Simulation summary

As2Te2Se (R-3m)
functional: HSE06+D3
atomic volume: 24.7 A^3/atom

La2MgMnO6 (R-3)
functional: r²SCAN+U
atomic volume: 11.7 A^3/atom

Sc3Hf2Sb3 (P63/mcm)
functional: r²SCAN
atomic volume: 22.4 A^3/atom

FeCoB (Fmmm)
functional: r²SCAN
atomic volume: 8.8 A^3/atom

Ca7AlMo8O32 (P1)
functional: r²SCAN
atomic volume: 12.7 A^3/atom

Ag6Au3Cd2 (P-1)
functional: r²SCAN
atomic volume: 17.8 A^3/atom

CoNiSi4 (R-3m)
functional: r²SCAN
atomic volume: 12.7 A^3/atom

Na2Zn2Si2O7 (Ama2)
functional: r²SCAN
atomic volume: 12.3 A^3/atom

Ti6ZnSn (Pm-3)
functional: r²SCAN
atomic volume: 17.1 A^3/atom

B31 nickel monosilicide
functional: r²SCAN
atomic volume: 11.9 A^3/atom
observed: volume 12.15 Å³/atom (diffraction)

Bi8In4TaNb3O28 (P2/m)
functional: HSE06
atomic volume: 13.7 A^3/atom

NbMo2Re (F-43m)
functional: r²SCAN
atomic volume: 15.9 A^3/atom